{"formula": "(100) MgCd₄Se₅ surface", "sg": "I4̄m2", "case": "6.4-Å-thick slab", "xc": "DFT-PBEsol", "electron affinity (EA) [eV]": 4.1}
{"formula": "wurtzite AlP", "sg": "P63mc", "case": "(10-10) surface, 6.7 Å film", "measured": "bulk AlP (F-43m): band gap = 2.43 eV", "xc": "HSE06@PBE", "calculated E_gap [eV]": 2.7}
{"formula": "cuprite (red copper oxide)", "case": "(111)-oriented surface, 9.8-Å-thick slab", "measured": "ionisation energy = 5.78 eV ((111) face, 90 K, 6 eV laser photoemission)", "xc": "DFT-HSE06", "ionization potential [eV]": 5.4}
{"formula": "In2SeS", "sg": "R3m", "xc": "PBE+D3(BJ)", "unit-cell parameter a [Å]": 3.960, "lattice constant c [Å]": 24.54, "volumetric mass density [g/cc]": 5.094, "average nearest-neighbor distance [Å]": 2.598, "average interlayer distance d [Å]": 8.178}
{"formula": "Sb₂Se₂Te", "sg": "R3m", "xc": "r²SCAN+D3(BJ)", "remark": "doubtful: it includes the strain energy of another functional's geometry", "formation energy from the elements [eV per atom]": -0.2}
{"formula": "HfSnSSe₃", "sg": "P3m1", "case": "neutral S on the Hf site, 24-atom simulation cell", "xc": "PBE0", "calculated maximum gap around the Fermi energy [eV]": 1.929, "calculated energy separation between the highest filled and lowest empty states [eV]": 1.929}
{"formula": "(112̄0) CoAgSi₄ surface", "sg": "R3̄m", "case": "7.6-Å-thick slab", "xc": "DFT-PBEsol", "density of states within about 0.2 eV of the Fermi energy [states/eV per atom]": 0.302}
{"formula": "vulcanite (CuTe)", "sg": "Pmmn", "xc": "PBEsol+D3(BJ)", "density of states within about 0.2 eV of the Fermi energy [states/eV per atom]": 0.369, "mean carrier speed at the Fermi energy [10⁵ m/s]": 6.803}
{"formula": "ZrTi₃Si₈", "sg": "Amm2", "case": "substitutional Sb impurity at the Si site (next to 4 Si and 4 Ti), site fraction 1/24", "xc": "DFT-PBEsol", "density of states within about 0.4 eV of the Fermi energy [states/eV per atom]": 0.332}
{"formula": "In₂Sb₂S₃Te₃", "sg": "Cm", "xc": "PET-OMat-S+D3(BJ) (machine-learned potential)", "formation energy from the elements [eV per atom]": -0.4}
{"formula": "In₄Al₂As₅Sb", "sg": "Cm", "xc": "DFT-PBEsol", "calculated energy separation between the highest filled and lowest empty states [eV]": 0.153}
{"formula": "MgSn₂O₃", "sg": "P2₁/m", "case": "substitutional Sb impurity at the Mg site, site fraction 1/4", "xc": "DFT-PBE", "unit-cell parameter a [Å]": 6.333, "lattice parameter b [Å]": 3.822, "lattice constant c [Å]": 9.163, "average distance from the dopant site to its 4 nearest neighbors [Å]": 2.124, "relative variation of the volume per atom [%]": -3.304}
{"formula": "Hf₂ZrSnO₈", "sg": "Fmm2", "case": "neutral O-site vacancy (3-fold site), relative to the pure elements, supercell of 24 atoms", "xc": "SCAN", "remark": "doubtful: it includes the strain energy of another functional's geometry", "ΔEf [eV]": 3.8}
{"formula": "KRbSr2Cl6", "sg": "Cmmm", "xc": "DFT-PBE", "V/N [Å3/atom]": 35}
{"formula": "hcp zirconium", "case": "Nb on a lattice site, site fraction 1/36", "xc": "AM05", "density of states within about 0.4 eV of the Fermi energy [states/eV per atom]": 1.223}
{"formula": "(110) PdZnAl surface", "sg": "F4̄3m", "case": "8.3-Å-thick slab", "xc": "DFT-PBEsol", "density of states within about 0.2 eV of the Fermi energy [states/eV per atom]": 0.390}
{"formula": "(010) Pb₂Bi₂Te₅ surface", "sg": "Cm", "case": "12.7-Å-thick slab", "xc": "DFT-PBE", "ionization potential [eV]": 4.3}
{"formula": "(110) Ni₂Cu₃ surface", "sg": "I4/mmm", "case": "5.3-Å-thick slab", "xc": "SevenNet-l3i5 (machine-learned potential)", "E_surf [J m⁻²]": 1.7}
{"formula": "(010) hafnium titanate surface", "sg": "P2₁/m", "case": "7.3-Å-thick slab", "xc": "DFT-HSE06", "calculated minimum vertical band gap [eV]": 5.103}
{"formula": "B₄P₃N", "case": "freestanding sheet", "xc": "DFT-PBE", "remark": "doubtful: the cell and its end members may not have kept one structure", "ΔE_mix vs. isostructural 2D BN and 2D BP [meV per atom]": 259.1}
{"formula": "NbGeSb", "sg": "P4/nmm", "xc": "DFT-PBEsol", "V/N [Å3/atom]": 19}
{"formula": "tin(II) oxide", "sg": "Pmn2₁", "case": "freestanding sheet, 2 ML", "measured": "SnO (P4/nmm): ionisation energy = 4.65 eV (film, p-type, measured in air, photoelectron spectroscopy in air)", "xc": "PBEsol+D3", "ionization potential [eV]": 5.1}
{"formula": "W₂AuAl₅", "sg": "P4/mmm", "case": "substitutional Li impurity at the Au site, site fraction 1/4", "xc": "RPBE", "remark": "doubtful: it includes the strain energy of another functional's geometry", "substitution energy [eV]": -0.5}
{"formula": "SnBiSbTe4", "sg": "R3m", "case": "sheet, 2 layers", "xc": "HSE06@PBE", "calculated E_gap [eV]": 0.7}